{"compound": "Bi2OS2", "space_group": "P4/nmm", "method": "r2SCAN+D3(BJ)", "computed VBM–CBM gap [eV]": 1.10, "experiment": "band gap = 0.99 eV (tetragonal layered, CeOBiS2 type, powder, diffuse reflectance)"}
{"compound": "monoclinic TaIrO4 (100)", "space_group": "C2/m, No. 12", "system": "17.8 Å film", "method": "sX-LDA", "computed VBM–CBM gap [eV]": 2.35}
{"compound": "trigonal SbSeBr", "space_group": "P3m1, No. 156", "method": "HSE06+D3", "computed VBM–CBM gap [eV]": 1.44, "experiment": "SbSeBr (SbSI type, Pnma): band gap = 1.84 eV"}
{"compound": "tetragonal TlCuF3 (100)", "space_group": "I4/mcm, No. 140", "system": "8.9 Å film", "method": "r²SCAN", "computed VBM–CBM gap [eV]": 0.00}
{"compound": "tetragonal ZnIn2Se4", "space_group": "P-42m, No. 111", "method": "DD-RSH-CAM", "computed VBM–CBM gap [eV]": 2.01, "experiment": "ZnIn2Se4 (defect chalcopyrite, I-4): band gap = 1.82 eV (298 K)"}
{"compound": "rhombohedral Ti3Rh4Au (10-10)", "space_group": "R-3m, No. 166", "system": "5.0 Å film", "method": "HSE06", "computed VBM–CBM gap [eV]": 0.00}
{"compound": "orthorhombic ordered GaP0.2Sb0.8 (100)", "space_group": "Imm2, No. 44", "system": "4.2 Å film", "method": "HSE06", "computed VBM–CBM gap [eV]": 1.74}
{"compound": "Sr2Ir2CuSi3", "space_group": "Amm2", "system": "(010) surface, 8.4 Å film", "method": "LDA", "computed VBM–CBM gap [eV]": 0.00}